Calculations on Nb$_6$NiBi$_2$ [P$\bar{6}$2m, no. 189] (keeping the Mn$_6$NiBi$_2$ lattice) with DFT (PBEsol) yield a calculated E$_{gap}$ of 0.00 eV.
Calculations on PbH$_4$ [C2/c, no. 15] with HSE06+D3 yield a unit-cell parameter a of 9.205 angstrom, a lattice parameter b of 4.675 angstrom, a cell parameter along the c axis of 9.072 angstrom, a ρ of 4.139 g/cm3, a mean NN distance of 1.750 angstrom and a β (conventional cell) of 119.7 °.
With SCAN, we obtain for KLaSn$_2$O$_6$ [P4/mmm, no. 123] (-1.2% axial strain in the [100] direction) an average volume per atom of 13.3 Å^3/atom.
Calculations on C$_{30}$H$_{12}$O$_4$ [P$\bar{1}$, no. 2] with HSE06+D3 yield a maximum distance from H to its first-shell neighbors of 1.083 angstrom.
Calculations on ZrNb$_2$Ti$_3$Ge$_2$Si [Amm2, no. 38] with rSCAN yield a D(E) averaged from about 0.2 eV below to about 0.2 eV above E$_F$ of 0.313 states/eV per atom.
Calculations on HfW$_2$CrN$_2$ [P4mm, no. 99] with r2SCAN+rVV10 yield a D(E) averaged from about 0.2 eV below to about 0.2 eV above E$_F$ of 0.344 states/eV per atom.
Calculations on NiAs-type BeTe [P6$_3$/mmc, no. 194] with DFT (PBEsol) yield a D(E) averaged from about 0.2 eV below to about 0.2 eV above E$_F$ of 0.162 states/eV per atom and an average Fermi velocity of 5.847 10⁵ m/s.
Calculations on ordered Mg$_{0.5}$Cd$_{0.5}$Se$_{0.5}$Te$_{0.5}$ [P3m1, no. 156] with DFT (PBEsol) yield a unit-cell parameter a of 4.423 angstrom, a cell parameter along the c axis of 7.205 angstrom, a ρ of 4.670 g/cm3 and a mean NN distance of 2.641 angstrom.
With optPBE-vdW, we obtain for NbWMoTe$_6$ [Cm, no. 8] (remark: doubtful: it includes the strain energy of another functional's geometry) a ΔE$_f$ of -0.22 eV atom⁻¹.
Calculations on C$_4$N$_5$S$_3$ [P$\bar{1}$, no. 2] (+2% axial strain in the [010] direction) with rVV10 yield an average volume per atom of 13.7 Å^3/atom. In experiments on unstrained C4N5S3 (P-1), the volume is 13.91 Å³/atom (293 K, diffraction).
With DFT (PBEsol), we obtain for Np [P4/nmm, no. 129] (+3.6% equibiaxial strain in (001), other strain components zero) a min. optical phonon freq. at Γ (imag. as negative) of 59.65 cm^-1.
With DFT (PBEsol), we obtain for Nb$_4$CrOsB$_4$ [P4/m, no. 83] an average volume per atom of 11.4 Å^3/atom.